compound  space group  system  functional  remark  result  measured
LiGaMo2O8  P-1  -  PET-MAD-S 1.6 (machine-learned potential)  -  V/N 13.0 Å³/atom  volume 12.93 Å³/atom (293 K, diffraction)
hexagonal close-packed elemental ruthenium  -  P = 12 GPa  DFT-PBEsol  -  average DOS within approximately ±0.2 eV of the Fermi level 0.758 states/eV per atom  -
AgCuGeSe<sub>3</sub>  Cm  -  DFT-PBE  -  E<sub>f</sub> -0.22 eV/atom  -
beta-Li3PO4  Pmn21  -  DFT (r2SCAN)  -  static dielectric constant ε<sub>0</sub> 5.3  -
B2 ScAl  Pm-3m  +2.4% biaxial strain in the (001) plane  DFT (r2SCAN)  -  theoretical band gap E<sub>g</sub> 0.00 eV  -
Cd<sub>2</sub>MgSe<sub>3</sub> (cadmium magnesium selenide)  P3m1  -  DFT-PBEsol  -  directional harmonic mean hole mass ⟨1/m<sub>h</sub>*⟩⁻¹ 0.243 m_e  -
VNbN<sub>2</sub> (vanadium niobium nitride)  P6<sub>3</sub>/mmc  -  DFT-PBE  without LO-TO splitting  highest Γ-point phonon frequency 620 1/cm  -
GaInO<sub>3</sub> (gallium indium oxide)  R-3c  -  DFT-PBEsol  -  theoretical band gap E<sub>g</sub> 1.40 eV  GaInO3 (β-Ga2O3 type, C2/m): band gap 3.3 eV (approximate)
InB<sub>2</sub>N<sub>3</sub>  P6<sub>3</sub>/mcm  -  hybrid DFT (HSE06)  -  theoretical E<sub>g</sub>^dir 3.515 eV  -
Ga<sub>5</sub>PAs<sub>2</sub>Sb<sub>2</sub>  R3m  P = 4.5 GPa  DFT-PBE  -  theoretical band gap E<sub>g</sub> 0.00 eV  -
Ba<sub>2</sub>ZrMoO<sub>6</sub> (barium zirconium molybdenum oxide)  Fm-3m  uniaxial [111] strain of -2.4%  DFT (LDA)  -  magnetic moment per atom 0.00 μB per atom  -
lead zirconate titanate 50/50  I4mm  uniaxial [001] strain of +1.6%  DFT-PBEsol  -  strain energy 0.609 meV per atom; uniaxial stress σ (positive in tension) 1.069 GPa  -
WTa<sub>3</sub>O<sub>8</sub> (tungsten tantalum oxide)  Pmmm  -  DFT-PBEsol  doubtful: it includes the strain energy of another functional's geometry  E<sub>f</sub> -2.43 eV/atom  -
LaCoO<sub>2</sub>Te  Pmm2  -  DFT (r2SCAN)  doubtful: the average over energy may be far from the value at the Fermi level itself, and can even change the other way  average DOS within approximately ±0.2 eV of the Fermi level 0.232 states/eV per atom  -
PbHfO2S  P4/mmm  -  DFT-PBEsol  doubtful  directional harmonic mean hole mass ⟨1/m<sub>h</sub>*⟩⁻¹ 0.277 m_e  -
CrFeAl<sub>2</sub>Ge<sub>2</sub> (chromium iron aluminum germanide)  P-4m2  (100) biaxial strain, ε = +3%  TPSS  -  average DOS within approximately ±0.2 eV of the Fermi level 0.430 states/eV per atom; spin polarization near E<sub>F</sub> -39.33 %; largest local magnetic moment (spin contribution) 1.872 μ_B  -
Sc<sub>2</sub>InAlN<sub>4</sub> (scandium indium aluminum nitride)  Cmmm  -  DFT-PBE  -  lowest Γ-point phonon frequency excluding acoustic modes (imaginary reported as negative) 132.3 1/cm  -
tungsten(IV) sulfide  -  isolated sheet, +2% in-plane biaxial strain  GFN1-xTB (tight binding)  -  strain energy 9.273 meV per atom; mean in-plane stress (σ<sub>xx</sub> + σ<sub>yy</sub>)/2 (negative in compression) 2.083 N/m  -
CdHgIn2Al2O8  Pm  -2.4% biaxial strain in the (001) plane  SCAN  -  theoretical band gap E<sub>g</sub> 0.75 eV  -
Ge11C  Cm  -  DFT-PBEsol  -  average DOS within approximately ±0.4 eV of the Fermi level 0.108 states/eV per atom  -
BaTl2  P6/mmm  -  DFT (r2SCAN)  -  E<sub>f</sub> -0.43 eV/atom  -
Ga<sub>3</sub>Sc<sub>2</sub>Sb<sub>5</sub> (gallium scandium antimonide)  Imm2  -  DFT-PBEsol  -  directional harmonic mean hole mass ⟨1/m<sub>h</sub>*⟩⁻¹ 0.901 m_e  -
CoAg intermetallic  P3m1  -  WC  -  magnetic moment per atom 0.83 μB per atom  -
nickeline (NiAs)  P63/mmc  -  DFT-PBE  without LO-TO splitting  highest Γ-point phonon frequency 283 1/cm  -